tetragonal Sc₅ZrAg₄ intermetallic in P4/mmm, no. 123 / PET-MAD-S 1.6 (machine-learned potential) / cell volume per atom 20.8 Å^3/atom
LiFe2P2 in Fmmm / SevenNet-0 (machine-learned potential) / cell volume per atom 12.8 Å^3/atom
Cd2ZnTe3 in C2 / r2SCAN+D4 / cell volume per atom 32.5 Å^3/atom
tetragonal Rh₃Mg₂Ga intermetallic in P4/mmm, no. 123 / HSEsol / cell volume per atom 13.9 Å^3/atom
NaBeSb in P63/mmc / DFT (r2SCAN) / cell volume per atom 23.1 Å^3/atom [expt.: volume 23.10 Å³/atom (diffraction)]
tetragonal KAgC₂ (potassium silver carbide) in P4₂/mmc, no. 131 / SevenNet-0 (machine-learned potential) / cell volume per atom 25.6 Å^3/atom
MgPb2I6 in C2/m / r2SCAN+D3(BJ) / cell volume per atom 40.6 Å^3/atom
monoclinic La₂Rh₂In₃ intermetallic in C2/m, no. 12 / DFT (r2SCAN) / cell volume per atom 23.4 Å^3/atom
orthorhombic ordered InTe₀.₅S₀.₅ in Ima2, no. 46 / hybrid DFT (HSE06) / cell volume per atom 30.0 Å^3/atom
TiCo2Ga3 in Cmcm / DFT (r2SCAN) / cell volume per atom 13.8 Å^3/atom
tetragonal SrRuZnP (strontium ruthenium zinc phosphide) in P4/nmm, no. 129 / DFT (r2SCAN) / cell volume per atom 22.1 Å^3/atom
Ca4Mg4Si3Ge in I4mm / DFT (PBEsol) / cell volume per atom 22.9 Å^3/atom
orthorhombic Ta₄Nb₃VW₄Mo₄ in Amm2, no. 38 / DFT (r2SCAN) / cell volume per atom 16.5 Å^3/atom
monoclinic CsRbSrSn₂S₄ in Cm, no. 8 / DFT (PBEsol) / cell volume per atom 30.3 Å^3/atom
orthorhombic ordered Zn₀.₂₅Hg₀.₇₅S₀.₂₅Se₀.₂₅Te₀.₅ in Fmm2, no. 42 / DFT (PBEsol) / cell volume per atom 29.0 Å^3/atom
AlB2PAs2 in Imm2 / SCAN+rVV10 / cell volume per atom 15.6 Å^3/atom
monoclinic Y₂V₂O₇ (yttrium vanadium oxide) in C2/m, no. 12 / DFT (PBEsol) / cell volume per atom 14.2 Å^3/atom
monoclinic V₃Se₃S in Cm, no. 8 / DFT (r2SCAN) / cell volume per atom 19.2 Å^3/atom
tetragonal NiAl₅ intermetallic in P4/mmm, no. 123 / EAM (force field) / cell volume per atom 14.7 Å^3/atom
orthorhombic Cs₂PdS₂ (cesium palladium sulfide) in Cmc2₁, no. 36 / hybrid DFT (HSE06) / cell volume per atom 30.3 Å^3/atom
MoWOsTe4 in P-1 / hybrid DFT (HSE06) / cell volume per atom 25.6 Å^3/atom
monoclinic FeCo₃B₄ (iron cobalt boride) in Cm, no. 8 / PET-OMat-S (machine-learned potential) / cell volume per atom 7.8 Å^3/atom
orthorhombic Pb₂CuO₂F₂ in Fmmm, no. 69 / DFT (r2SCAN) / cell volume per atom 15.1 Å^3/atom
monoclinic InGaSe₃ (indium gallium selenide) in Cc, no. 9 / PET-OMAD-S (machine-learned potential) / cell volume per atom 26.4 Å^3/atom